First-principles data

crystal	space group	case	functional	remark	result	experiment
Zr2Ni4ZnAl	P-3m1	(10-10) surface, 14.1 Å film	MS-B86bl	-	E_vac − EF 3.60 eV	-
orthorhombic Sc3GaN4	Cmmm	substitutional silicon impurity at the nitrogen site (SiN) (next to 2 Ga and 4 Sc), with 6.25% silicon	r²SCAN	-	length of lattice vector a 6.252 Å; lattice parameter b 9.409 Å; c lattice constant 3.190 Å; average of the 6 shortest interatomic distances from the doping site 2.525 Å; ΔV_atom/V_atom 6.494 %	-
hexagonal ScTi3	P63/mmc	-	WC	-	electronic density of states near the Fermi level (within about 0.4 eV) 1.293 states/eV per atom	-
Ca2Ir3Si	R-3m	neutral Ca vacancy, 24-atom cell	optB86b-vdW	-	electronic density of states near the Fermi level (within about 0.4 eV) 0.781 states/eV per atom	-
tetragonal Sr2SnO4 (strontium orthostannate)	P42/ncm	-	mBEEF	doubtful: it includes the strain energy of another functional's geometry	E_form -2.65 eV/atom	-
tetragonal CoPt2Ni	I4/mmm	-	r2SCAN+rVV10	doubtful: it includes the strain energy of another functional's geometry	E_form -0.14 eV/atom	-
monoclinic Pb4SnSe2Te3	C2/m	substitutional arsenic impurity at the tellurium site (AsTe) (site 2 of 2), 1 out of 9	HSE06	-	theoretical occupied-unoccupied gap 0.000 eV	-
monoclinic Nb2AsP	C2	substitutional molybdenum impurity at the niobium site (MoNb) (site 5 of 5), 1 out of 16	PBEsol	-	substitutional energy 0.92 eV	-
tetragonal In2SnS	I-42d	-	PBEsol	-	lowest ω_opt(Γ) (< 0 if imaginary) 36.73 cm^-1	-
NbRh	Pmma	(110) surface, 3.7 Å film	r2SCAN+rVV10	doubtful: it includes the strain energy of another functional's geometry	surface energy per unit area 2.69 J m⁻²	-
Be2Hf	P6/mmm	(11-20) surface, 9.4 Å film	LDA	doubtful: it includes the strain energy of another functional's geometry	surface energy per unit area 2.80 J m⁻²	-
FePt4	R-3m	(10-11) surface, 4.7 Å film	PBEsol+DMFT	-	largest local d moment surviving at long times in the paramagnet 2.939 μB; maximum instantaneous local moment of a d shell 3.075 μB	-
monoclinic Tl2PbZrS4	C2/c	neutral antisite thallium on the zirconium sublattice (TlZr), 32-atom supercell, elemental reference states	MACE-MPA-0 (machine-learned potential)	-	defect formation enthalpy ΔHf 4.73 eV	-
hexagonal Ti5Ta	P-62m	substitutional vanadium impurity at the tantalum site, 1 out of 6	PBEsol	-	electronic density of states near the Fermi level (within about 0.4 eV) 1.420 states/eV per atom	-
NbCoGe	Pnma	(010) surface, 3.7 Å film	r2SCAN+rVV10	-	E_vac − EF 4.67 eV	-
CaMgY2	P4mm	Zr substituting for Ca, 1 in 8	SG4	-	electronic density of states near the Fermi level (within about 0.4 eV) 1.291 states/eV per atom	-
LiCa2ReO6	C2/m	neutral Li vacancy, 40-atom cell	HSE06	-	net spin magnetization integrated over the cell 1 μB; largest atomic spin magnetic moment 0.079 μB	-
cubic Laves phase YCo2	-	substitutional hafnium impurity at the yttrium site (HfY), 1 out of 8	PBEsol	-	substitutional energy -0.42 eV	-
rhombohedral PtNi2Si3	R3m	substitutional tin impurity at the silicon site (SnSi) (site 1 of 3), 1 out of 12	LDA	-	electronic density of states near the Fermi level (within about 0.4 eV) 0.405 states/eV per atom	-
tetragonal Sr2ScIr4Ge3	P-4m2	neutral interstitial iridium (Ir_i), 30-site supercell	r²SCAN	-	maximum host-atom displacement Δr_max 1.187 Å	-
monoclinic Bi3SbS2Te4	Pm	2D form, thickness 1 layer	TASK	doubtful	electron affinity χ 3.89 eV	-
stannite Cu2HgSnS4	-	substitutional silver impurity at the tin site (AgSn), 1 out of 5	HSE06	-	theoretical largest gap near EF 0.624 eV; theoretical occupied-unoccupied gap 0.000 eV	undoped Cu2HgSnS4 (I-42m): band gap 0.83 eV (powder, UV/Vis/NIR diffuse reflectance)
BaCaZn	-	(110) slab, thickness of about 11 Å, with substitution of the outermost Ba by Eu	HISS	-	electronic density of states near the Fermi level (within about 0.2 eV) 0.755 states/eV per atom; spin polarization near the Fermi level 0.30 %; largest atomic spin magnetic moment 7.032 μB	-
tetragonal Ni2HfGe2(100)	I4/mmm	3.8 Å thick layer	r2SCAN+rVV10	-	electronic density of states near the Fermi level (within about 0.2 eV) 0.642 states/eV per atom	-